Simulation summary

## rhombohedral HfMgO3 (space group No. 161)
PBEsol results
remark: without LO-TO splitting
highest-frequency Γ mode without LO–TO splitting: 761 cm⁻¹

## orthorhombic IrPt (space group No. 51)
PBEsol results
V/N: 14.6 A^3/atom

## hexagonal Al2BaO4 (space group No. 182), uniaxially strained by -1.5% along [1-100]
B3LYP+SOC results
V/N: 15.2 A^3/atom
lab value: unstrained Al2BaO4 (P6322): volume = 14.82 Å³/atom (diffraction)

## β-O4SnW
LDA results
calculated smallest direct gap: 3.612 eV
lab value: optical gap = 2.91 eV (β, powder, microcubes)

## N2H8AtCl (space group F-43m), at 6 GPa
PBEsol+SOC results
calculated smallest direct gap: 3.689 eV

## orthorhombic AlNb4W3 (space group No. 47)
PBEsol results
lowest ω_opt(Γ) (< 0 if imaginary): 78.04 cm⁻¹
λ_ep: 0.319
electron mean free path at room temperature: 8.494 nm

## rhombohedral ordered Cd0.6Zn0.4S0.2Te0.8 (space group No. 160)
PET-OMAD-S+D3(BJ) (machine-learned potential) results
V/N: 28.6 A^3/atom

## cubic OSr (space group No. 216), keeping the BaO lattice
r²SCAN results
relative permittivity ε_r (electronic contribution, averaged over directions): 3.087
static refractive index n(0) averaged over directions: 1.757
birefringence n_∥ − n_⊥ relative to the optic axis: 0.000
lab value: unstrained OSr (rock-salt, Fm-3m): electronic permittivity = 3.45, refractive index = 1.856 (at 656 nm)

## tetragonal NbO4Rh (space group No. 109)
PET-MAD-S 1.6 (machine-learned potential) results
V/N: 11.2 A^3/atom

## tetragonal MgZnZr (space group No. 129), (001)-plane biaxial strain: +3.6%, cell clamped out of plane
PBEsol results
lowest ω_opt(Γ) (< 0 if imaginary): 66.85 cm⁻¹

## tetragonal Al2CoCu (space group No. 123)
PBEsol+DMFT results
highest long-lived on-site d-electron moment in the paramagnetic (PM) phase: 0.291 μ_B
highest instantaneous on-site magnetic moment of the d electrons: 1.322 μ_B
QP mass enhancement: 1.499

## BaIr (space group P63/mmc)
HISS results
calculated E_gap: 0.00 eV

## orthorhombic ordered In0.25Ga0.5Al0.25As (space group No. 25)
LDA results
calculated E_gap: 0.44 eV

## orthorhombic K2PtSe2 (space group No. 71), keeping the K2PtS2 lattice
LAK results
calculated smallest direct gap: 2.075 eV

## tetragonal MoNiTa2 (space group No. 123)
HSE06 results
V/N: 15.4 A^3/atom

## triclinic ClCuF5LiSr (space group No. 1)
PBEsol results
calculated E_gap: 0.78 eV

## orthorhombic B2CrFe (space group No. 38)
SevenNet-l3i5 (machine-learned potential) results
compression modulus: 247 GPa

## tetragonal CoTi2 (space group No. 139)
HSE06 results
density of states N(E) averaged over approximately E_F ± 0.2 eV: 0.550 states/eV per atom
spin polarisation near the Fermi level: 13.94 %
highest spin magnetic moment among all atomic sites: 1.659 μ_B

## triclinic Bi4O7 (space group No. 2)
r²SCAN+D3(BJ)-ATM results
ε(0): 34.4

## monoclinic ordered In0.25Ga0.5Al0.25P (space group No. 12), keeping the InGa2AlAs4 lattice
MACE-MPA-0 (machine-learned potential) results
remark: without LO-TO splitting
highest-frequency Γ mode without LO–TO splitting: 230 cm⁻¹

## tetragonal HfSnTe4 (space group No. 82)
r²SCAN results
calculated smallest direct gap: 0.794 eV

## WPt (space group Pmma), on the lattice of TaPt
PBEsol results
room-temperature resistivity: 23.9 uOhm cm

## Ba3MgZn2Cu6 (space group C2/m)
r²SCAN results
crystallographic density D_x: 5.679 g/cm^3
average nearest-neighbour interatomic distance: 2.669 Å
lattice parameter a: 7.594 Å
length of lattice vector b: 13.15 Å
cell parameter along the c axis: 6.090 Å
β (conventional cell): 114.3 deg

## tetragonal Cl4Fr2I2Mn (space group No. 139)
HSE06 results
direction-averaged hole mass m_h (harmonic mean): 0.544 m_e
highest spin magnetic moment among all atomic sites: 3.734 μ_B